revPBE+D3 gives cubic CaB6 in No. 221 a bulk modulus of 155 GPa. Experiment gives CaB6 (Pm-3m) a bulk modulus of 170 GPa (powder, synchrotron XRD in a diamond anvil cell at room temperature).
rev-vdW-DF2 predicts that α-MnMoO4 has a lattice constant a of 10.452 Å, a lattice constant b of 9.455 Å, a lattice constant c of 7.136 Å and a cell angle β of 107.00 degrees. Experimentally, it has a = 10.469, b = 9.516, c = 7.143 Å (single crystal, single-crystal X-ray diffraction, on the paper's own axes).
revPBE+D3 predicts that SrIn2O4 in Pnma has a formation energy of -2.0 eV per atom.
OFR2 predicts that MoPt2-type VPt2 in No. 71 has a lattice constant a of 2.714 Å, a lattice constant b of 3.776 Å and a lattice constant c of 8.338 Å. As measured, it has a = 2.724, b = 8.302 Å (X-ray powder diffraction, on the paper's own axes).
HSE06 predicts that perovskite YFeO3 (on the r2SCAN+rVV10 structure) (remark: on the structure from r²SCAN+rVV10) has an electronic permittivity of 4.96.
HSE06 predicts that monoclinic Pb7O4(BO3)Br3 in No. 15 (on the r2SCAN structure) has a calculated least direct gap of 2.85 eV.
PBE gives cubic BaZrO3 an electronic permittivity of 4.87. Measurements on it find an electronic permittivity of 4.
BEEF-vdW predicts that orthorhombic Fe3Al2Si4 in No. 63 has a spin moment of Fe of 0.00 μB.
revTPSS predicts that tetragonal Sc2Co in No. 140 has a formation energy of -0.2 eV per atom. Experiment gives Sc2Co (I4/mcm) a formation enthalpy of -80.09 kJ/mol (powder, direct synthesis calorimetry).
r²SCAN+rVV10 predicts that hexagonal MgB2 (remark: the same as without the splitting, since it is a metal in r²SCAN+rVV10) has a highest phonon at Γ with LO-TO splitting of 708 cm⁻¹.
RPBE predicts that bismuthinite (Bi2S3) in Pnma (remark: it relaxed far from the starting structure; the highest polar mode's) has a TO phonon at Γ of 295 cm⁻¹.
DD-r²SCANH with spin-orbit coupling predicts that tetragonal RuIn3 in No. 136 (on the r2SCAN structure) has a calculated least direct gap of 0.98 eV.
r²SCANh predicts that CeRu2Si2 in I4/mmm (remark: in its own antiferromagnetic order) has a magnetic moment of 0.0 μB per atom.
QSGW predicts that trigonal ZrSeS in No. 156 (on the r2SCAN+rVV10 structure) has a calculated least direct gap of 2.46 eV.
BLYP gives EuRu4Sb12 in Im-3 a spin moment of Eu of 6.85 μB.
PBE predicts that Cu in Fm-3m has an isotropic shear modulus of 51.3 GPa, an isotropic Young's modulus of 137 GPa, an isotropic Poisson's ratio of 0.338, an elastic constant C11 of 177 GPa, an elastic constant C12 of 124 GPa and an elastic constant C13 of 124 GPa. In the lab, it shows a shear modulus of 46 GPa (99.90% pure), a Young's modulus of 117 GPa (hard temper), a Poisson's ratio of 0.33 (fcc, polycrystal), a C11 of 168.3 GPa (fcc) and a C12 of 122 GPa.
PBE0 predicts that monoclinic CuMnO2 in No. 12 has an isotropic shear modulus of 46.0 GPa, an isotropic Young's modulus of 122 GPa, an isotropic Poisson's ratio of 0.332, an elastic constant C11 of 119 GPa, an elastic constant C12 of 53.9 GPa and an elastic constant C13 of 73.3 GPa.
revPBE gives rhombohedral Tl3AsSe3 in No. 160 (remark: it relaxed far from the starting structure) a formation energy of -0.3 eV per atom.
HLE17 gives Y3Ga5O12 in Ia-3d (on the r2SCAN structure) a calculated band gap of 4.6 eV. Measurements on it find a band gap of 6.6 eV (garnet, 298 K).
PBE gives β-SiC (remark: of the electrons alone, at long wavelengths) a refractive index of 2.65 and a birefringence of 0.000. In experiments on SiC (F-43m), the refractive index is 2.65 (cubic, at 589 nm). In experiments on SiC (phase not stated), the size of the birefringence is 0.043 (visible).
LAK predicts that alpha-Sn in No. 227 has an isotropic shear modulus of 23.2 GPa, an isotropic Young's modulus of 57.2 GPa, an isotropic Poisson's ratio of 0.233, an elastic constant C11 of 57.8 GPa, an elastic constant C12 of 24.8 GPa and an elastic constant C13 of 24.8 GPa. As measured, it has a C11 of 69 GPa (semiconducting form) and a C12 of 29.3 GPa (gray tin). As measured, Sn (beta (white tin), I41/amd) has a Poisson's ratio of 0.33. As measured, Sn (β, I41/amd) has a Young's modulus of 49.9 GPa (293 K). As measured, Sn (β-Sn (white), I41/amd) has a shear modulus of 19.9 GPa.
revPBE predicts that cubic Mg2Ge (remark: of the electrons alone, at long wavelengths) has a refractive index of 4.13 and a birefringence of 0.000. Experiment gives Mg2Ge (Fm-3m) a refractive index of 3.9 (at 550 nm, approximate value).
G0W0@PBE gives beta-GaS in P63/mmc (on the r2SCAN+rVV10 structure) a calculated band gap of 2.6 eV. Measurements on it find a band gap of 2.5 eV.
revPBE predicts that trigonal Ba3Bi2TeO9 in No. 165 has a volume of 17 Å³ per atom. When it is measured, the volume is 16.41 Å³/atom (diffraction).